formula & symmetry & functional & remark & enthalpy of formation [eV/atom] & lab value \\
\hline
C$_2$H$_6$Cl$_2$SSe & P2$_1$ & rVV10 & - & -0.3 & - \\
Co6 Rh1 & C2/m & r2SCAN-L & doubtful: it includes the strain energy of another functional's geometry & 0.1 & - \\
ZrSe2 & R-3m & rev-vdW-DF2 & - & -1.4 & - \\
Ac2 Br1 I1 La4 O8 & I4/mmm & PBEsol & - & -3.3 & - \\
As1 Sc1 Se1 Te2 & R$\bar{3}$m & PET-OMat-S (machine-learned potential) & doubtful: it includes the strain energy of another functional's geometry & -0.7 & - \\
β-CuCNS & R3m & AM05 & - & 0.2 & - \\
ordered Sn$_{0.5}$Ge$_{0.5}$Te & R$\bar{3}$m & mBEEF & - & -0.1 & - \\
Ag3 Cu2 Lu6 Zn1 & I4mm & PBEsol & - & -0.3 & - \\
As1 Sc4 Te4 & C2/m & MS1 & - & -1.3 & - \\
Bi2 Gd2 Zn1 & Ibam & PBE+U & - & -0.5 & - \\
BaAg2SiTe3Se & Cmm2 & PBEsol & - & -0.5 & - \\
C2 Ga2 Ti1 Zr5 & Amm2 & MACE-MPA-0 (machine-learned potential) & - & -0.7 & - \\
Fe3Mn2Ni5 & P3m1 & MACE-MPA-0 (machine-learned potential) & - & 0.0 & - \\
RhMgIn3 & Pm-3m & HSE06 & doubtful: it includes the strain energy of another functional's geometry & -0.2 & - \\
HfNi4Li & F-43m & HSE06 & - & -0.2 & - \\
Bi1 Cl6 Ga1 & R$\bar{3}$ & HSE06 & - & -1.0 & - \\
ScTiIr2 & P4/mmm & PET-OMat-S (machine-learned potential) & - & -0.9 & - \\
Ba1 Se6 & C2/c & SOGGA & - & -0.5 & - \\
sodium uranate(V) & Pm$\bar{3}$m & SevenNet-l3i5 (machine-learned potential) & - & -2.8 & NaUO3 (Pnma): formation enthalpy -3.099 eV per atom (give or take 0.021, at 298 K, by solution calorimetry) \\
Al2 Ge1 Mg1 O6 & P$\bar{3}$m1 & LDA & doubtful: it includes the strain energy of another functional's geometry & -2.8 & - \\
Ge2 S3 Sn4 Te3 & P3m1 & PET-OMat-S (machine-learned potential) & - & -0.3 & - \\
Mo1 N3 Nb2 & I4/mmm & PET-OMat-S (machine-learned potential) & - & -0.7 & - \\
Ca2 In1 & P$\bar{6}$2m & HSE06 & - & -0.4 & - \\
Ag2 Ga3 Sr1 & P6/mmm & PBEsol+D3(BJ) & - & -0.3 & - \\